DFT results

crystal  space group  theory  remark  calculated band gap E_g [eV]  expt.
MnZrO3  R3c  r2SCAN+U+rVV10  -  3.57  -
AlSiSe3  P-31m  r2SCAN+rVV10  -  2.12  -
MgP4  P21/c  HSE06  -  1.20  -
ScNbO4  C2/m  HSE06  -  4.81  ScNbO4 (P2/c): optical gap = 4.8 eV (from a fit with excitons, not a Tauc plot, at room temperature, by diffuse reflectance, on a powder)
ZrNbI5  P-1  r2SCAN+D4  -  0.97  -
Lu2HfO4S  Cmc21  r²SCAN  -  4.00  -
DyRhIn  P-62m  PBE  4f levels left out  0.00  -
Sr2MnO3(OH)  P21  r2SCAN+rVV10  -  0.90  -